{"formula": "Al6 N8 Si1 Zn1", "sg": "P-42m, no. 111", "xc": "r2SCAN", "mean atomic volume [A^3/atom]": 10}
{"formula": "GaCl2I", "sg": "C2/m", "xc": "r2SCAN+D3(BJ)", "mean atomic volume [A^3/atom]": 34}
{"formula": "Ca1 N2 Sn2", "sg": "R-3m, no. 166", "xc": "vdW-DF2", "mean atomic volume [A^3/atom]": 21}
{"formula": "Ba1 Hf3 O8 Sr1", "sg": "Cm, no. 8", "xc": "MACE-MPA-0 (machine-learned potential)", "mean atomic volume [A^3/atom]": 16}
{"formula": "CrB-type ScSi", "case": "at 2.5 GPa", "xc": "PET-OMat-S (machine-learned potential)", "mean atomic volume [A^3/atom]": 18}
{"formula": "P2 Y1", "sg": "P6/mmm, no. 191", "xc": "r2SCAN-L", "mean atomic volume [A^3/atom]": 19}
{"formula": "Y3Sc2InN6", "sg": "P2/m", "xc": "B3LYP", "mean atomic volume [A^3/atom]": 14}
{"formula": "Hg1 S3 Te1 Zn3", "sg": "R3m, no. 160", "case": "-1.6% uniaxial strain along [1-100]", "xc": "r2SCAN", "mean atomic volume [A^3/atom]": 23}
{"formula": "MgSn3", "sg": "I4/mmm", "xc": "r2SCAN", "mean atomic volume [A^3/atom]": 26}
{"formula": "Pb1 Se2 Sr1", "sg": "R-3m, no. 166", "xc": "PBEsol", "mean atomic volume [A^3/atom]": 29}
{"formula": "CGe4Si", "sg": "P3m1", "xc": "MS2", "mean atomic volume [A^3/atom]": 19}
{"formula": "CdSiF6", "sg": "R-3", "xc": "r2SCAN+D4+SOC", "mean atomic volume [A^3/atom]": 12}
{"formula": "As1 Cd4 P2 Rb1", "sg": "R-3m, no. 166", "xc": "r2SCAN", "mean atomic volume [A^3/atom]": 26}
{"formula": "Al5 As2 Ga2 Sb5", "sg": "R3m, no. 160", "case": "+2.4% uniaxial strain along [0001]", "xc": "PBEsol", "mean atomic volume [A^3/atom]": 28}
{"formula": "B8 Nb1 V1", "sg": "C2/m, no. 12", "xc": "PBEsol", "mean atomic volume [A^3/atom]": 8}
{"formula": "Sc2 Se1 Te2", "sg": "Cc, no. 9", "xc": "revTPSS", "mean atomic volume [A^3/atom]": 28}
{"formula": "Zr4TiNb3Ge4", "sg": "I-42m", "xc": "HSE06", "mean atomic volume [A^3/atom]": 18}
{"formula": "Bi2 O2 Se1", "sg": "I4/mmm, no. 139", "case": "at 5 GPa", "lab value": "Bi2 O2 Se1 (I4/mmm) at ambient pressure: volume 18.49 Å³/atom (diffraction)", "xc": "HSE06", "mean atomic volume [A^3/atom]": 17}
{"formula": "Cd5 Hg3 S8", "sg": "P3m1, no. 156", "xc": "PBEsol", "mean atomic volume [A^3/atom]": 25}
{"formula": "Ag1 Au1 In2 S4", "sg": "I-4, no. 82", "xc": "PET-OMat-S (machine-learned potential)", "mean atomic volume [A^3/atom]": 25}
{"formula": "Ni2 O4 Si1", "sg": "Fd-3m, no. 227", "case": "+1.6% biaxial strain in the (110) plane", "lab value": "unstrained Ni2 O4 Si1 (Fd-3m): volume 9.30 Å³/atom (296 K, diffraction)", "xc": "PBEsol", "mean atomic volume [A^3/atom]": 9}
{"formula": "Z-phase TaCrN", "sg": "P4/nmm", "case": "+0.5% biaxial strain in the (100) plane", "xc": "HISS", "mean atomic volume [A^3/atom]": 11}
{"formula": "C3 Mo4 N1 Ti4", "sg": "I4mm, no. 107", "xc": "BEEF-vdW", "mean atomic volume [A^3/atom]": 12}
{"formula": "Ir1 K1 S2", "sg": "R3m, no. 160", "xc": "MS0", "mean atomic volume [A^3/atom]": 20}